First-principles data

| Formula | Space group | Case | Functional | Volume per atom [Å^3/atom] | expt. |
|---|---|---|---|---|---|
| Li3TlF6 | R3 | - | DFT-r2SCAN | 11 | - |
| Cr$_2$O$_5$·H$_2$O | P1, triclinic | - | DFT-r2SCAN | 11 | - |
| CrB$_4$ (chromium tetraboride) | P4$_2$/mnm, tetragonal | - | DFT-r2SCAN | 7 | CrB4 (Immm): volume = 7.45 Å³/atom (diffraction) |
| Ni2SBr2 | P-3m1 | - | r2SCAN+rVV10 | 19 | - |
| Ca$_3$Si$_2$P$_4$ | P2$_1$/c, monoclinic | - | DFT-r2SCAN | 22 | - |
| Ca(OH)$_2$·H$_2$O | Pm, monoclinic | - | r2SCAN+D3 | 8 | - |
| NaAgF$_2$ | Fd$\bar{3}$m, cubic | - | DFT-r2SCAN | 13 | - |
| LiAlO$_2$ (lithium metaaluminate) | I4$_1$/amd, tetragonal | - | r2SCAN0 | 8 | LiAlO2 (P41212): volume = 10.52 Å³/atom (diffraction) |
| B2 LaMg | - | - | DFT-PBE | 31 | volume = 31.29 Å³/atom (diffraction) |
| LaPdSn | Pnma, orthorhombic | - | DFT-r2SCAN | 25 | - |
| BaZnGa | P6$_3$/mmc, hexagonal | spin-unpolarized | DFT-r2SCAN | 29 | - |
| RbMn$_2$As$_2$H | I4mm, tetragonal | - | DFT-r2SCAN | 21 | - |
| VO | P3m1 | - | r2SCAN+U | 10 | VO (Fm-3m): volume = 8.57 Å³/atom (diffraction) |
| Na$_2$CdSe$_2$ | Cmc2$_1$, orthorhombic | - | r2SCAN+rVV10 | 25 | - |
| CsNa2I3 | Immm | - | r2SCAN+rVV10 | 42 | - |
| Li$_2$VO$_3$ | C2/m, monoclinic | - | r2SCAN+U | 9 | - |